formula & symmetry & case & theory & remark & result & experiment \\
\hline
HfWCSi & R3m, #160 & - & DFT (PBEsol) & doubtful: the average over energy may be far from the value at the Fermi level itself, and can even change the other way & average DOS within approximately ±0.2 eV of the Fermi level 0.420 states/eV per atom & - \\
rocksalt KS & - & - & DFT (PBEsol) & - & average DOS within approximately ±0.2 eV of the Fermi level 3.448 states/eV per atom; average Fermi velocity 1.182 10⁵ m/s; relative energy vs. the P-62m polymorph 690.7 meV atom⁻¹ & - \\
Cu8AgAu & P2/m, #10 & at the lattice parameters of Pt8AgAu & r2SCAN meta-GGA & - & average DOS within approximately ±0.2 eV of the Fermi level 0.294 states/eV per atom & - \\
VMoSiC3 & P3m1 & - & DFT (PBEsol) & - & average DOS within approximately ±0.2 eV of the Fermi level 0.469 states/eV per atom & - \\
GaCoF6 & R-3, #148 & +1.5% axial strain in the [0001] direction & LDA+U & doubtful: the run may have ended in a false, metastable or unconverged electronic or spin state & average DOS within approximately ±0.2 eV of the Fermi level 0.629 states/eV per atom & - \\
La2PdCuO6 & R-3, #148 & - & SOGGA & - & average DOS within approximately ±0.2 eV of the Fermi level 0.490 states/eV per atom & - \\
YFeIrSi2 & I-4m2 & -2% biaxial strain in the (001) plane & r2SCAN+rVV10 & - & average DOS within approximately ±0.2 eV of the Fermi level 0.456 states/eV per atom; strain energy 14.07 meV atom⁻¹; mean biaxial stress (tension positive) -7.209 GPa & - \\
LuLi4 & I4/m & - & r2SCAN+rVV10 & - & average DOS within approximately ±0.2 eV of the Fermi level 0.581 states/eV per atom & - \\
A15 Cr3Ge & - & -3% equibiaxial strain in (111) & r2SCAN meta-GGA & doubtful: the average over energy may be far from the value at the Fermi level itself, and can even change the other way & average DOS within approximately ±0.2 eV of the Fermi level 0.689 states/eV per atom & - \\
PtAuO2 & P2/m, #10 & -2% axial strain in the [001] direction & TM & - & average DOS within approximately ±0.2 eV of the Fermi level 0.381 states/eV per atom & - \\
Mg2Ni3Si & R-3m, #166 & - & MS-PBEl & - & average DOS within approximately ±0.2 eV of the Fermi level 0.386 states/eV per atom & - \\
Ti2RhAl5 & C2/m, #12 & - & TM & - & average DOS within approximately ±0.2 eV of the Fermi level 0.564 states/eV per atom & - \\
V3FeAl2C2 & P3m1, #156 & - & DFT (PBEsol) & - & average DOS within approximately ±0.2 eV of the Fermi level 0.537 states/eV per atom; spin polarization near E_F -12.72 %; maximum local spin moment 1.391 μB & - \\
V3Fe & Pm-3n, #223 & at the lattice parameters of V3Rh & r2SCAN meta-GGA & doubtful & average DOS within approximately ±0.2 eV of the Fermi level 0.925 states/eV per atom & - \\
GdMnRuGe2 & I-4m2, #119 & - & mBEEF & - & average DOS within approximately ±0.2 eV of the Fermi level 0.282 states/eV per atom; spin polarization near E_F -33.58 %; maximum local spin moment 6.977 μB & - \\
CoPdNiSi6 & P3m1 & - & SCAN & - & average DOS within approximately ±0.2 eV of the Fermi level 0.176 states/eV per atom & - \\
FeGaIn & Pmmm & - & rMS-RPBEl & - & average DOS within approximately ±0.2 eV of the Fermi level 0.554 states/eV per atom; average Fermi velocity 4.558 10⁵ m/s; spin polarization near E_F -6.83 %; maximum local spin moment 1.623 μB & - \\
IrCoRhAl4 & Amm2, #38 & -2% equibiaxial strain in (001) & DFT (PBEsol) & - & average DOS within approximately ±0.2 eV of the Fermi level 0.399 states/eV per atom; strain energy 13.38 meV atom⁻¹; mean biaxial stress (tension positive) -7.968 GPa & - \\
La6Pt2Au & P-31m, #162 & - & vdW-DF3-opt1 & - & average DOS within approximately ±0.2 eV of the Fermi level 1.472 states/eV per atom & - \\
GaAl3N3Sb & P3m1, #156 & - & r2SCAN-L & - & average DOS within approximately ±0.2 eV of the Fermi level 0.135 states/eV per atom & - \\
CdZn2BiSb & P-3m1, #164 & -1.5% equibiaxial strain in (0001) & DFT-LDA & - & average DOS within approximately ±0.2 eV of the Fermi level 0.360 states/eV per atom & - \\
AuCu3-type UAl3 & - & +0.75% axial strain in the [001] direction & r2SCAN meta-GGA & not the ground state & average DOS within approximately ±0.2 eV of the Fermi level 0.655 states/eV per atom; spin polarization near E_F 39.51 %; maximum local spin moment 2.237 μB; strain energy 0.485 meV atom⁻¹; axial stress under uniaxial loading (tensile positive) 1.100 GPa & - \\
MnRu3 & Pmmn, #59 & - & r2SCAN meta-GGA & - & average DOS within approximately ±0.2 eV of the Fermi level 0.894 states/eV per atom & - \\
L12 PtCo3 & - & - & DFT-LDA & - & average DOS within approximately ±0.2 eV of the Fermi level 1.275 states/eV per atom; average Fermi velocity 3.253 10⁵ m/s; spin polarization near E_F -50.18 %; maximum local spin moment 1.643 μB & - \\
YS2 & P4_2/mnm, #136 & - & TASK & - & average DOS within approximately ±0.2 eV of the Fermi level 1.268 states/eV per atom & - \\
CoPt & P-3m1, #164 & - & TASK & - & average DOS within approximately ±0.2 eV of the Fermi level 0.646 states/eV per atom; average Fermi velocity 5.224 10⁵ m/s; spin polarization near E_F -47.62 %; maximum local spin moment 2.087 μB & CoPt (P4/mmm): ordered moment = 1.7 μB (for Co, on a powder) \\
EuCoZn3 & Pm-3m, #221 & - & rev-vdW-DF2+U+SOC & - & average DOS within approximately ±0.2 eV of the Fermi level 0.498 states/eV per atom; maximum local spin moment 6.723 μB; maximum absolute local orbital moment 0.024 μB & - \\
YCrFeCoC & Pmmm, #47 & ε_biax = -4.5% in the (001) plane, all other strains zero & HISS & - & average DOS within approximately ±0.2 eV of the Fermi level 0.287 states/eV per atom; spin polarization near E_F -37.78 %; maximum local spin moment 2.518 μB & - \\
Nb3MoAl2C2 & P3m1, #156 & - & DFT (PBEsol) & - & average DOS within approximately ±0.2 eV of the Fermi level 0.383 states/eV per atom; polycrystalline shear modulus in the Voigt-Reuss-Hill approximation 122.6 GPa; Hill Young's modulus E_H 301.9 GPa; elastic stiffness c11 332.9 GPa; elastic stiffness c12 88.32 GPa; elastic stiffness c13 134.6 GPa & - \\
Pt5Ag3 & Amm2, #38 & -1% equibiaxial strain in (001) & DFT (PBEsol) & - & average DOS within approximately ±0.2 eV of the Fermi level 0.785 states/eV per atom; strain energy 3.101 meV atom⁻¹; mean biaxial stress (tension positive) -3.208 GPa & - \\
Pd6NiAl2 & Fmmm & - & r2SCAN meta-GGA & - & average DOS within approximately ±0.2 eV of the Fermi level 0.565 states/eV per atom & - \\
RuNi5Cu2 & P-6m2 & at 2.5 GPa & r2SCAN meta-GGA & - & average DOS within approximately ±0.2 eV of the Fermi level 1.192 states/eV per atom; spin polarization near E_F -63.64 %; maximum local spin moment 0.779 μB & - \\